| Crystal | Space group | System | Theory | Remark | Result | measured |
|---|---|---|---|---|---|---|
| Pt4MoVSi6 | Pm | neutral vanadium on the platinum site (site 3 of 4), 24-atom simulation cell | HSE06 | - | DOS within ~0.4 eV of EF 0.199 states/eV per atom | - |
| Cu2ZnCl4 | I-42m | (101) surface, 14.2 Å film | PBEsol+U | doubtful: it includes the strain energy of another functional's geometry | surface energy γ 0.1 J/m2 | - |
| (0 0 1)-oriented In4Rh surface | P4/mmm | 17.9 Å thick layer | PBEsol | - | DOS within ~0.2 eV of EF 0.499 states/eV per atom | - |
| Sn2Al2GaRhSc3 | - | (010)-cut slab, ~12 Å thick ({10-10} of the parent hexagonal lattice), outermost Sc replaced by Zr | r²SCAN | - | work function 3.8 eV | - |
| Ta2MoCo | P4/mmm | - | PBEsol | - | stiffness matrix element C13 153.1 GPa; stiffness matrix element C33 410.2 GPa; stiffness matrix element C44 59.71 GPa; Poisson's ratio (Voigt–Reuss–Hill average) 0.353; speed of sound (longitudinal, polycrystalline) 4.950 km/s; polycrystalline shear wave velocity 2.357 km/s | - |
| (1 0 0)-oriented IrRb4O4 surface | I4/m | 12.2 Å thick layer | r²SCAN+D3(BJ)-ATM | not the ground state | valence band maximum below the vacuum level 1.3 eV | - |
| Sn2Ti2TaSe10 | P3m1 | arsenic substituting for selenium (AsSe) (site 9 of 10), on 1 of 30 sublattice sites | rVV10 | - | DOS within ~0.4 eV of EF 0.448 states/eV per atom | - |
| (1 1 0)-oriented PdCo3Fe4 surface | I41/amd | 6.1 Å thick layer | r²SCAN | - | DOS within ~0.2 eV of EF 0.561 states/eV per atom; DOS spin polarization near EF -54.43 %; highest spin magnetic moment among all atomic sites 3.261 μB | - |
| FeRhPdZn | F-43m | (110) surface, 4.2 Å film | HISS | - | DOS within ~0.2 eV of EF 0.259 states/eV per atom; DOS spin polarization near EF -10.61 %; highest spin magnetic moment among all atomic sites 3.638 μB | - |
| Mg2MnI6 | P-31m | - | rVV10 | doubtful | directionally averaged hole effective mass (harmonic mean) 0.796 mₑ | - |
| KMgSbCl6 | P312 | - | PBEsol | - | electron effective mass m* 1.22 mₑ | - |
| scheelite-type calcium molybdate | I41/a | palladium substituting for calcium (PdCa), on 1 of 4 sublattice sites | evGW0@r²SCAN | - | calculated maximum gap around the Fermi energy 3.623 eV; calculated HOMO-LUMO gap 3.623 eV | undoped CaMoO4 (I41/a): band gap = 3.87 eV (powder, optical band gap) |
| LiAgPbMnCl6 | R3 | - | PET-OMat-S (machine-learned potential) | - | polycrystalline shear wave velocity 1.553 km/s; ΘD (elastic) 176.2 K | - |
| (0 1 0)-oriented Pd4Pt5 surface | Immm | 16.5 Å thick layer | EAM (force field) | - | surface energy γ 2.2 J/m2 | - |
| ordered Sn0.4Ge0.3Si0.3 | Cm | neutral silicon vacancy (VSi) (site 1 of 3), 30-atom cell, chemical potentials of the pure elements | PET-OMat-S+D3(BJ) (machine-learned potential) | - | ΔEf 1.9 eV | - |
| Zn2AuBaGe | I4mm | silver substituting for gold (AgAu), on 1 of 5 sublattice sites | r²SCAN+SOC | - | DOS within ~0.4 eV of EF 0.359 states/eV per atom | - |